1. Mo2STe3 [Pmn21, no. 31], 2D sheet, thickness 1 layer: HSE06 computed smallest direct gap 1.582 eV
2. Te [P3121, no. 152]: HSE06 computed smallest direct gap 0.831 eV [measured: band gap 0.33 eV]
3. ScPoBr [Pmmn, no. 59]: rVV10 (remark: doubtful: the gap is so narrow that the bands may be crossed or inverted) computed smallest direct gap 0.323 eV
4. LiCl [P63/mmc]: HSE06 computed smallest direct gap 7.780 eV [measured: LiCl (rock-salt, Fm-3m): band gap 9.5 eV (approximate)]
5. Hf3Ti2S4Se6 [Cm, no. 8], 2D sheet, 2-layer: r²SCAN computed smallest direct gap 0.364 eV
6. BeHg2Te3 [Cmc21, no. 36], (100) slab, 19.6 Å thick film: PBEsol computed smallest direct gap 0.898 eV
7. SnGeSe4 [P2/m, no. 10]: r2SCAN+D3(BJ) computed smallest direct gap 0.537 eV
8. RbAuSeS2 [C2/c, no. 15], (001) slab, 13.7 Å thick film: sX-LDA computed smallest direct gap 2.281 eV
9. Sr2MgSb2 [Cmc21, no. 36]: TASK computed smallest direct gap 2.139 eV
10. Li3YAs2 [P-3m1, no. 164], (10-10) slab, 10.9 Å thick film: HSE06 computed smallest direct gap 0.942 eV
11. CuAsO4 [I41md, no. 109], (110) slab, 9.0 Å thick film: v2-sregTM computed smallest direct gap 0.471 eV
12. AgNO3 [P21212], (001) surface, 5.1 Å film: r²SCAN computed smallest direct gap 3.257 eV
13. SbSeCl [C2/m], sheet, 2 layers: mTASK computed smallest direct gap 2.293 eV
14. Cd4SnS4Se [R3m, no. 160]: HSE06 (remark: doubtful) computed smallest direct gap 1.607 eV
15. CdHfF6 [Fm-3m], (001) surface, 12.6 Å film: HISS+SOC computed smallest direct gap 8.584 eV
16. Fr2TlRhF6 [Fm-3m, no. 225], (110) slab, 13.1 Å thick film: PBEsol computed smallest direct gap 1.430 eV
17. Pb3SnSe4 [I4/mmm, no. 139], (100) slab, 15.2 Å thick film: HSE06 computed smallest direct gap 0.695 eV
18. Ga3BN2P2 [P3m1], (11-20) surface, 8.3 Å film: r2SCAN+SOC computed smallest direct gap 1.034 eV
19. SrAg2GeS4 [I222, no. 23]: HSE06 computed smallest direct gap 1.805 eV
20. HgPH3 [P21/m, no. 11], 2D sheet, 2-layer: vdW-DF-cx computed smallest direct gap 2.684 eV
21. CdSiPAs [Cc, no. 9], (010) slab, 12.2 Å thick film: PBEsol computed smallest direct gap 1.018 eV
22. InB2P2As [P3m1, no. 156], (11-20) slab, 7.0 Å thick film: HISS computed smallest direct gap 1.669 eV
23. ScBi2SbSe6 [Cm], sheet, 1 layer: HISS computed smallest direct gap 1.996 eV, hole mass (harmonic mean over directions) 0.674 m_e
24. CsBaIrH6 [F-43m], (110) surface, 5.8 Å film: PBEsol computed smallest direct gap 2.784 eV